First-principles data

Stillinger-Weber (force field) run on CdHg2Zn2Te5 (R3m) finished: volume = 31.5 Å³/atom
rVV10 run on Ti3S2Se4 (#156) (remark: without LO-TO splitting) finished: top optical phonon = 339 cm-1
AM05 run on Cs2MgH4 (#139), +0.8% uniaxial strain along [100] finished: volume = 20.0 Å³/atom; vs expt.: unstrained Cs2MgH4 (Pnma): volume = 23.59 Å³/atom (diffraction)
DD-RSH-CAM run on thallium(I) hexafluoroarsenate (#148) finished: calculated band gap = 8.59 eV
r²SCAN+D3(BJ) run on Sc2Te3 (R-3) finished: hole mass (harmonic mean over directions) = 0.203 m_e
PBEsol run on La3In2Ga (#164), -0.75% uniaxial strain along [11-20] finished: volume = 28.2 Å³/atom
HISS run on Lu6NbO12 (#148) finished: calculated band gap = 0.00 eV
PBEsol run on Rh2Ni3 (#139) finished: calculated band gap = 0.00 eV
r2SCAN run on RuRhCdSn (#216), on the lattice of RuRhZnSn finished: lowest optical phonon at the zone centre (negative if imaginary) = 199.8 cm⁻¹
PBEsol run on In5AlSb4As2 (#156) finished: volume = 31.5 Å³/atom
PBEsol run on hexagonal tungsten silicide, +1.6% uniaxial strain along [11-20], other dimensions held finished: calculated band gap = 0.00 eV; vs expt.: WSi2 (hexagonal, P6222): band gap = 0.4 eV (film, from temperature dependence of resistivity, resistivity versus temperature)
BEEF-vdW run on Ti2SSe3 (#6), -1.5% uniaxial strain along [100] finished: density of states within about 0.2 eV of the Fermi level = 0.243 states/eV per atom, energy relative to the unstrained cell = 0.401 meV/atom, uniaxial stress, positive in tension = -0.232 GPa
r2SCAN run on GaAlInB2N5 (#8) finished: lowest optical phonon at the zone centre (negative if imaginary) = 117.9 cm⁻¹, mean electronic relative permittivity = 5.490, long-wavelength refractive index (mean over directions) = 2.343
r2SCAN run on PbSi3Ge4 (#160), -2.25% biaxial strain in the (0001) plane finished: density of states within about 0.2 eV of the Fermi level = 0.155 states/eV per atom, energy relative to the unstrained cell = 10.84 meV/atom, mean in-plane stress, positive in tension = -3.476 GPa
TASK run on AlBN2 (#26), at 2 GPa finished: calculated smallest direct gap = 6.022 eV
MS-B86bl run on Ta3Nb4 (#139) finished: calculated band gap = 0.00 eV